{"compound": "orthorhombic La4N2Se3", "space_group": "Pnnm", "system": "lattice fixed to that of La4N2S3", "method": "DFT-PBE", "remark": "without LO-TO splitting", "highest zone-center phonon frequency [cm-1]": 510}
{"compound": "trigonal AlGaSb2", "space_group": "P3m1", "method": "PET-MAD-S 1.6 (machine-learned potential)", "remark": "without LO-TO splitting", "highest zone-center phonon frequency [cm-1]": 329}
{"compound": "cubic SnAg3", "space_group": "Pm-3m", "method": "DFT-PBEsol", "remark": "without LO-TO splitting", "highest zone-center phonon frequency [cm-1]": 150}
{"compound": "tetragonal CuO", "space_group": "P42/mmc", "system": "lattice fixed to that of AgO", "method": "MACE-MPA-0 (machine-learned potential)", "remark": "without LO-TO splitting", "highest zone-center phonon frequency [cm-1]": 312, "experiment": "unstrained CuO (monoclinic tenorite, C2/c): highest zone-centre phonon 633.5 cm⁻¹ (powder, in situ Raman)"}
{"compound": "hexagonal Mg4SSe3", "space_group": "P-6m2", "method": "DFT (r2SCAN)", "remark": "without LO-TO splitting", "highest zone-center phonon frequency [cm-1]": 290}
{"compound": "cubic TiNF", "space_group": "F-43m", "system": "lattice fixed to that of HfNF", "method": "rSCAN", "remark": "without LO-TO splitting", "highest zone-center phonon frequency [cm-1]": 442}
{"compound": "hexagonal CoRh", "space_group": "P-6m2", "method": "DFT-PBEsol", "remark": "without LO-TO splitting", "highest zone-center phonon frequency [cm-1]": 281}
{"compound": "trigonal Cd2SeTe", "space_group": "P3m1", "method": "DFT-PBEsol", "remark": "without LO-TO splitting", "highest zone-center phonon frequency [cm-1]": 176}
{"compound": "TaNbCN", "space_group": "Pmm2", "method": "DFT-PBEsol", "remark": "without LO-TO splitting", "highest zone-center phonon frequency [cm-1]": 635}
{"compound": "Bi2TiAlO6", "space_group": "P4/mmm", "method": "MACE-MPA-0 (machine-learned potential)", "remark": "without LO-TO splitting", "highest zone-center phonon frequency [cm-1]": 615}
{"compound": "rock-salt ScN", "space_group": "Fm-3m", "method": "SCAN", "remark": "without LO-TO splitting", "highest zone-center phonon frequency [cm-1]": 312, "experiment": "ScN (Fm-3m): highest zone-centre phonon 340.7 cm⁻¹ (film, spectroscopic ellipsometry)"}
{"compound": "GeSiN2O", "space_group": "Cm", "system": "-1.5% biaxial strain in the (001) plane", "method": "DFT-PBEsol", "remark": "without LO-TO splitting", "highest zone-center phonon frequency [cm-1]": 935}
{"compound": "TaS2", "system": "2D slab, isotropic in-plane strain of +3.2%", "method": "BLYP", "remark": "without LO-TO splitting", "highest zone-center phonon frequency [cm-1]": 333}
{"compound": "trigonal Zn3CdS2Se2", "space_group": "P3m1", "system": "lattice fixed to that of MgZn3S2Se2", "method": "DFT (r2SCAN)", "remark": "without LO-TO splitting", "highest zone-center phonon frequency [cm-1]": 334}
{"compound": "rhombohedral PbZnCdGeO6", "space_group": "R3", "method": "MACE-MPA-0 (machine-learned potential)", "remark": "without LO-TO splitting", "highest zone-center phonon frequency [cm-1]": 566}
{"compound": "ReTe2", "system": "2D slab", "method": "DFT (LDA)", "remark": "without LO-TO splitting", "highest zone-center phonon frequency [cm-1]": 227}